Computed values

Formula & Space group & Case & Method & Remark & Result & experiment \\
\hline
calcium lead telluride (CaPb2Te3) & - & thin film exposing the (010) face, thickness ≈ 10 Å & DFT-r2SCAN & - & ionization energy 4.56 eV & - \\
tetragonal Y2ScCu3 intermetallic & P4/mmm, tetragonal & Va_{Y}⁰, cell size N_atoms = 24 & OFR2 & - & density of states within about 0.4 eV of the Fermi level 0.788 states/eV per atom & - \\
rhombohedral MnRuIrGa intermetallic & R3m, rhombohedral & Ir_{Ga}⁰, 32-site supercell, all Δμ = 0 relative to the elemental phases & SevenNet-0 (machine-learned potential) & doubtful & formation energy 1.66 eV & - \\
cubic STO & - & In_{Sr}, substitution level 1/8 & DD-RSH-CAM & doubtful & calculated widest gap near the Fermi level 1.606 eV & undoped SrTiO3 (perovskite, Pm-3m): band gap 3.3 eV \\
rhombohedral scandium nickel bromide (Sc7NiBr12) & R-3, rhombohedral & - & DFT (LDA) & - & largest spin moment on one atom 0.000 μB & - \\
orthorhombic ZnSnO3 (zinc metastannate) & Pnc2, orthorhombic & Va_{O}⁰ (site 4 of 4), cell size N_atoms = 40 & DFT-HSE06 & - & calculated widest gap near the Fermi level 2.324 eV; calculated gap between filled and empty levels 2.324 eV & ZnSnO3 (phase not stated): band gap 3.5 eV (1e+20 carriers per cm³) \\
orthorhombic CsRbHgSn intermetallic & Amm2, orthorhombic & Va_{Cs}⁰, 32-site supercell, all Δμ = 0 relative to the elemental phases & DFT (LDA) & doubtful: it includes the strain energy of another functional's geometry & formation energy 1.30 eV & - \\
Y2MnSe4 & I41/amd & Ga substituting for Mn, 1 in 4 & DFT-r2SCAN & doubtful: the moment doesn't fit the electron count, so bands are partly filled on this k-mesh & calculated widest gap near the Fermi level 0.476 eV; calculated gap between filled and empty levels 0.000 eV & - \\
monoclinic ordered In0.25Al0.75P0.75Sb0.25 & Pm, monoclinic & - & DFT-r2SCAN & - & transverse speed of sound in a polycrystal 3.368 km/s; elastic Debye temperature 387.8 K & - \\
monoclinic TaNb2W3Al2 intermetallic & C2, monoclinic & - & DFT-r2SCAN & - & formation energy -0.15 eV/atom & - \\
cubic magnesium platinum boride (Mg2Pt6B) & Fm-3m, cubic & Va_{Mg}⁰, 36-site supercell, all Δμ = 0 relative to the elemental phases & DFT-PBEsol & - & formation energy 3.75 eV & - \\
monoclinic strontium calcium sulfide (SrCa5S6) & C2/m, monoclinic & - & DFT-HSE06 & - & calculated widest gap near the Fermi level 3.419 eV; calculated gap between filled and empty levels 3.419 eV & - \\